First-principles data

We ran r2SCAN+rVV10 on Ti₄Cr (I4/m) and found that its density of states within about 0.2 eV of the Fermi level is 1.291 states/eV per atom. When AgAl (Cmcm) is calculated with hybrid DFT (HSE06), the density of states within about 0.2 eV of the Fermi level is 0.213 states/eV per atom. We ran TASK on Ba5In (P4/mmm) and found that its density of states within about 0.2 eV of the Fermi level is 1.111 states/eV per atom. We ran DFT (r2SCAN) on WC-type NbN (pressurized to 2.5 GPa) and found that its density of states within about 0.2 eV of the Fermi level is 0.090 states/eV per atom, its shear modulus (Hill average) is 231.5 GPa, its Young's modulus (Hill average) is 567.0 GPa, its elastic constant C11 is 617.4 GPa, its elastic constant C12 is 224.8 GPa and its elastic constant C13 is 146.4 GPa. Experiment gives NbN (hexagonal epsilon-NbN, P63/mmc) at ambient pressure a shear modulus of 200.5 GPa (ceramic, 300 K, ultrasonic interferometry). Experiment gives NbN (hexagonal) at ambient pressure a Young's modulus of 480 GPa. We ran DFT-PBEsol on ScNi₄Zn (F4̄3m) and found that its density of states within about 0.2 eV of the Fermi level is 0.651 states/eV per atom, its shear modulus (Hill average) is 77.78 GPa, its Young's modulus (Hill average) is 202.8 GPa, its elastic constant C11 is 254.8 GPa, its elastic constant C12 is 130.6 GPa and its elastic constant C44 is 90.42 GPa. When LaAg₃Ga (I4mm) is calculated with MS1, the density of states within about 0.2 eV of the Fermi level is 0.660 states/eV per atom. When MgAu3B (Pm-3m) is calculated with vdW-DF3-opt1, the density of states within about 0.2 eV of the Fermi level is 0.301 states/eV per atom, the elastic constant C11 is 227.8 GPa, the elastic constant C12 is 75.84 GPa and the elastic constant C44 is -5.98 GPa. When TiSTe (P6₃mc) is calculated with SCAN+rVV10, the density of states within about 0.2 eV of the Fermi level is 0.425 states/eV per atom. When NbNi2Al (P4/mmm) is calculated with DFT (LDA), the density of states within about 0.2 eV of the Fermi level is 0.658 states/eV per atom and the mean Fermi velocity is 4.401 10⁵ m/s. When Sc₂HfCu (P4/mmm) is calculated with optB88-vdW, the density of states within about 0.2 eV of the Fermi level is 1.063 states/eV per atom and the mean Fermi velocity is 2.691 10⁵ m/s. We ran AM05 on W₂GaC (P6₃/mmc) (pressurized to 1.5 GPa) and found that its density of states within about 0.2 eV of the Fermi level is 0.515 states/eV per atom. We ran DFT (r2SCAN) on SiWCN (P3m1) and found that its density of states within about 0.2 eV of the Fermi level is 0.672 states/eV per atom, its mean Fermi velocity is 2.662 10⁵ m/s, its Drude plasma energy (mean over directions) is 3.950 eV, its Drude plasma energy (in the basal plane) is 4.423 eV, its Drude plasma energy (along c) is 2.771 eV and its resistivity times mean free path, ρλ (mean over directions) is 10.37 10⁻¹⁶ Ω m². We ran DFT (LDA) on Ca2CuAuN (P4/mmm) and found that its density of states within about 0.2 eV of the Fermi level is 0.412 states/eV per atom. When MoPt (Pmma) is calculated with DFT (r2SCAN), the density of states within about 0.2 eV of the Fermi level is 0.650 states/eV per atom, the mean Fermi velocity is 4.069 10⁵ m/s, the shear modulus (Hill average) is 149.3 GPa, the Young's modulus (Hill average) is 383.6 GPa, the Poisson's ratio (Hill average) is 0.285 and the longitudinal speed of sound in a polycrystal is 5.582 km/s. We ran DFT-PBEsol on MgHf₃N₄ (Pm3̄m) (+3.6% [001]/[110] shear strain) and found that its density of states within about 0.2 eV of the Fermi level is 0.150 states/eV per atom, its energy relative to the unstrained cell is 7.577 meV/atom and its shear stress is 6.108 GPa. When VPtGa₂ (P4/mmm) is calculated with r2SCAN-L, the density of states within about 0.2 eV of the Fermi level is 0.673 states/eV per atom and the mean Fermi velocity is 3.382 10⁵ m/s. We ran rMS-RPBEl on NiAu2Zn (P4/mmm) and found that its density of states within about 0.2 eV of the Fermi level is 0.280 states/eV per atom and its mean Fermi velocity is 4.784 10⁵ m/s. When Pt₂Cu (C2/c) (at the lattice parameters of Al₂Cu) is calculated with hybrid DFT (HSE06), the density of states within about 0.2 eV of the Fermi level is 0.771 states/eV per atom. When Sc2ZrN3 (I4/mmm) is calculated with rVV10, the density of states within about 0.2 eV of the Fermi level is 0.184 states/eV per atom. We ran vdW-DF-cx on Ti₂NiAg (P4/mmm) (at the lattice parameters of Sc₂NiAg) and found that its density of states within about 0.2 eV of the Fermi level is 1.624 states/eV per atom, its mean Fermi velocity is 1.873 10⁵ m/s, its spin polarisation near the Fermi level is 32.91 % and its largest spin moment on one atom is 0.669 μB. We ran LDA+U on IrO3 (P6322) and found that its density of states within about 0.2 eV of the Fermi level is 0.620 states/eV per atom. We ran DFT-PBEsol on PbSi₂CGe₂ (P3m1) and found that its density of states within about 0.2 eV of the Fermi level is 0.060 states/eV per atom, its shear modulus (Hill average) is 51.58 GPa, its Young's modulus (Hill average) is 127.4 GPa, its elastic constant C11 is 159.4 GPa, its elastic constant C12 is 47.94 GPa and its elastic constant C13 is 32.30 GPa. When InGa₂AsSb₂ (P3m1) (-1.5% (101̄0) biaxial strain) is calculated with DFT (r2SCAN), the density of states within about 0.2 eV of the Fermi level is 0.046 states/eV per atom, the energy relative to the unstrained cell is 4.291 meV/atom and the mean in-plane stress, positive in tension is -1.624 GPa. We ran TM on Hf₂PtAl₃ (Cmmm) and found that its density of states within about 0.2 eV of the Fermi level is 0.514 states/eV per atom. When AgGa₂Ge (P4/mmm) is calculated with DFT-PBEsol, the density of states within about 0.2 eV of the Fermi level is 0.359 states/eV per atom, the shear modulus (Hill average) is 8.90 GPa, the Young's modulus (Hill average) is 25.72 GPa, the elastic constant C11 is 84.91 GPa, the elastic constant C12 is 74.28 GPa and the elastic constant C13 is 69.45 GPa. We ran DFT-PBEsol on Ti2MoPd3Ge3 (Amm2) and found that its density of states within about 0.2 eV of the Fermi level is 0.757 states/eV per atom, its shear modulus (Hill average) is 77.38 GPa, its Young's modulus (Hill average) is 203.4 GPa, its Poisson's ratio (Hill average) is 0.314, its longitudinal speed of sound in a polycrystal is 5.669 km/s and its transverse speed of sound in a polycrystal is 2.949 km/s. We ran vdW-DF3-opt1 on Ti2TaRh3 (P4/mmm) and found that its density of states within about 0.2 eV of the Fermi level is 0.988 states/eV per atom. When WRuCoIr (Pmmm) is calculated with r2SCAN+rVV10, the density of states within about 0.2 eV of the Fermi level is 0.437 states/eV per atom and the mean Fermi velocity is 5.229 10⁵ m/s. We ran HSE12s on Ta5Nb (Cmmm) and found that its density of states within about 0.2 eV of the Fermi level is 1.090 states/eV per atom. We ran mBEEF on BaZn₂SnGe (Imm2) and found that its density of states within about 0.2 eV of the Fermi level is 0.266 states/eV per atom. When Ag₂CuSbSe₄ (I4̄2m) is calculated with rMS-RPBEl, the density of states within about 0.2 eV of the Fermi level is 0.197 states/eV per atom. When SrNiGe3 (I4mm) is calculated with DFT (LDA), the density of states within about 0.2 eV of the Fermi level is 0.317 states/eV per atom.